First-principles data

PBEsol gives tetragonal sodium perrhenate (NaReO₄) (I4₁/a) a computed direct band gap of 3.500 eV.

HSE06@PBE predicts that trigonal GaGeHSr (P3m1) (under biaxial strain of +1% in the (10-10) plane) has a computed direct band gap of 0.837 eV.

HSE06@PBE predicts that trigonal Ga₄Se₃Te (P3m1) (-0.75% strain applied along the [1-100] axis) has a computed direct band gap of 1.149 eV.

HSE06@PBE predicts that γ-SnF2 (P41212) has a computed direct band gap of 4.724 eV.

SCAN predicts that trigonal GaN₂Sc (P3m1) (constrained to the GaAlN₂ lattice) has a computed direct band gap of 3.588 eV.

B3LYP predicts that trigonal C₈HfSi₇ (P3m1) has a computed direct band gap of 2.668 eV.

Experimentally, Mo0.25W0.75S2 (alloy, P63/mmc) has a band gap of 2.27 eV (1 layer, 300 K, scanning tunnelling spectroscopy). PBE+D3(BJ) gives orthorhombic MoS₈W₃ (Imm2) (under biaxial strain of -1.6% in the (001) plane) a computed direct band gap of 1.477 eV.

PBE+D3(BJ) gives rhombohedral Bi₂CaO₆Sn (R-3) (under biaxial strain of +1.5% in the (0001) plane) a computed direct band gap of 2.505 eV.

PBE gives dreyerite (bismuth vanadate) (under biaxial strain of +2.4% in the (001) plane) a computed direct band gap of 2.776 eV.

As measured, LaCuOSe (P4/nmm) has a band gap of 2.8 eV (direct). PBE0 predicts that tetragonal lanthanum copper oxyselenide (LaCuOSe) (P4/nmm) has a computed direct band gap of 3.217 eV.

Experimentally, B (amorphous) has a smallest direct gap of 2.08 eV (298 K, onset of direct absorption, tentative assignment, 0.37 um film, optical absorption). PBE0@PBE predicts that α-B (R-3m) (+2.4% shear strain between [1-100] and [0001]) has a computed direct band gap of 2.933 eV.

PBE0@PBE gives rhombohedral cesium hexafluorobromate (CsBrF₆) (R-3) (-1.5% strain applied along the [0001] axis) a computed direct band gap of 6.138 eV.

As measured, unstrained HfO2 (monoclinic, P21/c) has a smallest direct gap of 5.61 eV (powder, 300 K, diffuse reflectance). GW (G0W0 from LDA) gives HfO2 (P42/nmc) (+3% biaxial strain in the (001) plane) a computed direct band gap of 6.059 eV.

PBE0 gives cubic Br₆Cs₃Y (Fm-3m) (at a pressure of 3 GPa) a computed direct band gap of 6.258 eV.

HSE06 predicts that HfSnO4 (P-4m2) has a computed direct band gap of 3.582 eV.

Experimentally, unstrained AlP (F-43m) has a smallest direct gap of 3.62 eV (experimental value from Madelung's handbook). HSE06@PBE predicts that AlP (F-43m) (on the lattice of AlAs) has a computed direct band gap of 3.135 eV.